According to PBE, W3ReS6Se2 (P3m1) (remark: doubtful: it includes the strain energy of another functional's geometry) has an E_form of -0.6 eV per atom.
At the r²SCAN level, GeBi3SbS7 (P3m1) shows a calculated energy gap of 0.7 eV.
According to PBE, rock-salt KCl has an a of 6.382 Å, a mass per unit volume of 1.905 g/cc and a mean nearest-neighbour distance of 3.191 Å. Measurements on it find a = 6.29 Å (298 K) and a density of 1.9865 g/cm³.
At the GW (G0W0@PBE) level, Mg₃ZnO₄ (P4/mmm) (-3.6% uniaxial strain along [001]) shows a calculated direct band gap of 5.526 eV.
According to PBE, Ba₂SrHf₃O₉ (P4/mmm) has a mass per unit volume of 7.853 g/cc, a mean nearest-neighbour distance of 2.259 Å, an a of 4.187 Å, a c lattice constant of 12.56 Å and an average nearest-neighbor distance at the 5-coordinate Hf site of 2.090 Å.
According to PBEsol, NaAgCl₂ (P4/mmm) has an a of 3.893 Å, a c lattice constant of 5.489 Å, a mass per unit volume of 4.027 g/cc and a mean nearest-neighbour distance of 2.745 Å.
According to r²SCAN, Ge₂STe (Cm) (+2% biaxial strain in the (001) plane, other dimensions held) has a mean nearest-neighbour distance of 2.586 Å, a shortest Te–neighbor distance in the first coordination shell of 2.795 Å and a longest Te bond length in the first coordination shell of 3.415 Å.
According to CHGNet 0.3.0 (machine-learned potential), HgTe (F-43m) (on the lattice of CdTe) (remark: without LO-TO splitting) has a highest Γ-point phonon frequency of 66 cm⁻¹. As measured, HgTe (zinc blende, F-43m) has a highest zone-centre phonon of 116 cm⁻¹ (film, 1.5 K, resonant Raman scattering).
At the MACE-MPA-0 (machine-learned potential) level, Ruddlesden-Popper Sr₂HfO₄ (I4/mmm) (+1.6% biaxial strain in the (100) plane) shows a V/N of 16 Å³/atom.
At the PET-OMat-S (machine-learned potential) level, double perovskite Ba₂FeMoO₆ (+1.5% uniaxial strain along [111], other dimensions held) shows a strain energy of 1.901 meV atom⁻¹ and a uniaxial tensile stress (negative in compression) of 2.886 GPa.
At the LDA level, an atomically thin sheet of In₂TeSe (-3% biaxial strain in its plane) (remark: doubtful) shows an ionization energy of 5.3 eV.
According to rev-vdW-DF2, Zn₂GeSe₃ (P3m1) has a mass per unit volume of 4.741 g/cc, a mean nearest-neighbour distance of 2.503 Å, an a of 4.027 Å, a c lattice constant of 10.98 Å and an average distance from the Se site to the atoms in its nearest-neighbour shell of 2.527 Å.
According to GFN1-xTB (tight binding), Mo₃WS₈ (Imm2) (-0.75% uniaxial strain along [001]) has a conduction-band effective mass of 0.87 m_0.
At the PBE level, PbSi₂ (C2/m) (-0.8% biaxial strain in the (001) plane) shows an a of 13.76 Å, a cell length b of 4.158 Å, a c lattice constant of 6.073 Å, a mass per unit volume of 5.553 g/cc, a mean nearest-neighbour distance of 2.460 Å and a shortest Pb–neighbor distance in the first coordination shell of 2.675 Å.
According to PBE, Co₃Pd₂BiAs (Fd-3m) has an a of 11.98 Å.
According to PET-OMat-S (machine-learned potential), YGaSb₂ (C222₁) (remark: without LO-TO splitting) has a highest Γ-point phonon frequency of 219 cm⁻¹.
According to PBE, CuGeO₂ (P4/nmm) has a density of electronic states g(E) within roughly 0.2 eV on either side of the Fermi level of 0.299 states/eV per atom.
According to LDA, RuCu₉Al₂ (P-3m1) (at 10 GPa) has a density of electronic states g(E) within roughly 0.4 eV on either side of the Fermi level of 0.457 states/eV per atom.
According to PBEsol, Mo2Ti2Si3Ge (Pm) (+0.5% biaxial strain in the (001) plane) has a V/N of 15 Å³/atom.
According to PET-MAD-S 1.6+D3(BJ) (machine-learned potential), NaLi₃H₈N₄ (C2) (at 1.5 GPa) has a V/N of 8 Å³/atom.
According to PBEsol, Ce2RuAlO6 (P4/mmm) (at 10 GPa) (remark: doubtful) has a density of electronic states g(E) within roughly 0.2 eV on either side of the Fermi level of 1.265 states/eV per atom.
According to PBE, SnPtS4 (P2/m) (remark: doubtful: it includes the strain energy of another functional's geometry) has an E_form of -0.4 eV per atom.
According to MACE-MPA-0 (machine-learned potential), TiOSe (F-43m) has a frequency of the lowest Γ-point optical mode (negative values denote imaginary frequencies) of -96.14 cm⁻¹.
At the LDA level, As₂S₃ (P-1) (-1.5% uniaxial strain along [100]) shows a hole conductivity effective mass (directional harmonic mean) of 1.241 m_0.